Q: What does r²SCAN give for tetragonal FeAu4Zn3 [P4/mmm, tetragonal]?
A: The lattice constant a is 2.995 Å, the c lattice constant is 13.86 Å, the density ρ is 13.88 g/cm³, the mean nearest-neighbour distance is 2.733 Å and the average distance from Fe to its 8 nearest neighbors is 2.741 Å.

Q: What does r²SCAN give for Pt substituting for Al in AgAlO2 [P63/mmc] (25% Pt)?
A: The lattice constant a is 2.931 Å, the c lattice constant is 12.57 Å, the average distance from the dopant site to its 6 nearest neighbors is 2.074 Å and the volumetric strain based on volume per atom is 6.195 %.

Q: What does r²SCAN give for tetragonal IrCu3 [P4/nmm, tetragonal]?
A: The lattice constant a is 2.695 Å, the c lattice constant is 13.56 Å, the density ρ is 12.90 g/cm³, the mean nearest-neighbour distance is 2.529 Å and the shortest interatomic contact is 2.489 Å.

Task: estimate the r2SCAN+D3(BJ) result for tetragonal V2S [P4/nmm, tetragonal].
Answer: lattice constant a 3.063 Å, c lattice constant 8.865 Å, density ρ 5.347 g/cm³, mean nearest-neighbour distance 2.399 Å and average distance from S to its 5 nearest neighbors 2.384 Å

Q: What does r²SCAN give for Zn_Al (15-fold site) in triclinic Fe3Al2Si3 [P-1, triclinic] (1 out of 8)?
A: The lattice constant a is 4.565 Å, the cell parameter along the b axis is 6.255 Å, the c lattice constant is 7.408 Å, the average distance from the dopant site to its 15 nearest neighbors is 2.770 Å and the volumetric strain based on volume per atom is 0.084 %.

Task: estimate the r²SCAN result for Zn substituting for Au in Zr4AuSnC2 [P-6m2] (1 in 4).
Answer: lattice constant a 3.355 Å, c lattice constant 14.38 Å, average distance from the dopant site to its 6 nearest neighbors 2.960 Å and volumetric strain based on volume per atom -0.107 %

Q: What does r²SCAN give for trigonal TaMo2N3 [P-31m, trigonal]?
A: The lattice constant a is 4.977 Å, the c lattice constant is 5.727 Å, the density ρ is 11.21 g/cm³, the mean nearest-neighbour distance is 2.187 Å and the shortest interatomic contact is 2.182 Å.

Q: What does r²SCAN give for Sc_Ca in cubic BaSrCaFeO6 [F-43m, cubic] (1 out of 4)?
A: The lattice constant a is 8.083 Å, the average distance from the dopant site to its 6 nearest neighbors is 2.111 Å and the volumetric strain based on volume per atom is -2.093 %.

Experimentally, MoAl5 (R-3c) has a = 4.951, c = 26.23 Å (diffraction).
Task: estimate the GGA-PBEsol result for MoAl5 [R-3c].
Answer: lattice constant a 4.914 Å and c lattice constant 26.14 Å

Task: estimate the r²SCAN result for tetragonal CaNi2Ga2 [I4/mmm, tetragonal].
Answer: lattice constant a 4.098 Å and c lattice constant 9.781 Å

Task: estimate the r²SCAN result for tetragonal Ag4Zn3 [I4/mmm, tetragonal].
Answer: lattice constant a 3.041 Å and c lattice constant 23.92 Å

Task: estimate the r²SCAN result for W_Nb in trigonal HfNb2C3 [P-3m1, trigonal] (1 out of 8).
Answer: lattice constant a 3.201 Å, c lattice constant 7.805 Å, average distance from the dopant site to its 6 nearest neighbors 2.226 Å and volumetric strain based on volume per atom -0.769 %

Task: estimate the r²SCAN result for In substituting for Sn in ScAgSn [P63mc] (1 in 12).
Answer: lattice constant a 4.581 Å, c lattice constant 7.101 Å, average distance from the dopant site to its 10 nearest neighbors 3.002 Å and volumetric strain based on volume per atom 0.043 %

Q: What does r²SCAN give for trigonal InGa2N2As [P3m1, trigonal]?
A: The lattice constant a is 3.567 Å and the c lattice constant is 8.851 Å.

Task: estimate the HSE result for monoclinic Al8P3As4Sb [Pm, monoclinic].
Answer: lattice constant a 6.560 Å, cell parameter along the b axis 3.998 Å and c lattice constant 13.87 Å

Q: What does GGA-PBEsol give for Ca_Ba in hexagonal BaHSI [P63mc, hexagonal] (1 out of 8)?
A: The lattice constant a is 5.114 Å, the c lattice constant is 11.11 Å, the average distance from the dopant site to its 3 nearest neighbors is 2.811 Å and the volumetric strain based on volume per atom is -2.702 %.

Task: estimate the GGA-PBEsol result for Lu substituting for Pu in PuCoAl [P-62m] (1 in 9) (remark: doubtful).
Answer: lattice constant a 6.585 Å, c lattice constant 3.915 Å, average distance from the dopant site to its 15 nearest neighbors 3.082 Å and volumetric strain based on volume per atom -0.247 %

Q: What does r²SCAN give for Pb_Sn in rhombohedral SrBi2SnO6 [R3, rhombohedral] (1 out of 4)?
A: The lattice constant a is 6.025 Å, the c lattice constant is 15.11 Å, the average distance from the dopant site to its 6 nearest neighbors is 2.211 Å and the volumetric strain based on volume per atom is 1.249 %.

Task: estimate the r²SCAN result for rhombohedral InGa4As3Sb2 [R3m, rhombohedral].
Answer: lattice constant a 4.206 Å and c lattice constant 51.58 Å

Task: estimate the r²SCAN result for tetragonal Ni9Ge2As [P4/mmm, tetragonal].
Answer: lattice constant a 3.537 Å and c lattice constant 10.61 Å

Task: estimate the rVV10 result for Nb_Hf (site 1 of 2) in monoclinic Hf3SnS8 [P2/m, monoclinic] (1 out of 6).
Answer: lattice constant a 5.825 Å, cell parameter along the b axis 3.655 Å, c lattice constant 12.90 Å, average distance from the dopant site to its 6 nearest neighbors 2.521 Å and volumetric strain based on volume per atom -0.950 %

Experiment gives NbS3 (P-1) a = 4.963, b = 6.73, c = 9.144 Å (single crystal, single-crystal X-ray diffraction, on the paper's own axes).
Q: What does r2SCAN+rVV10 give for NbS3-I [P-1]?
A: The lattice constant a is 4.995 Å, the cell parameter along the b axis is 6.755 Å and the c lattice constant is 9.184 Å.

Task: estimate the r²SCAN result for In_Ga in chalcopyrite AgGaS2 [I-42d, tetragonal] (1 out of 8).
Answer: lattice constant a 5.772 Å, c lattice constant 10.51 Å, average distance from the dopant site to its 4 nearest neighbors 2.464 Å and volumetric strain based on volume per atom 1.709 %

Task: estimate the HSE result for In_Pb in orthorhombic BaPbHf2O6 [Amm2, orthorhombic] (1 out of 4).
Answer: lattice constant a 8.280 Å, cell parameter along the b axis 5.861 Å, c lattice constant 5.938 Å, mean dopant–nearest-neighbour distance 2.232 Å and volumetric strain based on volume per atom -0.398 %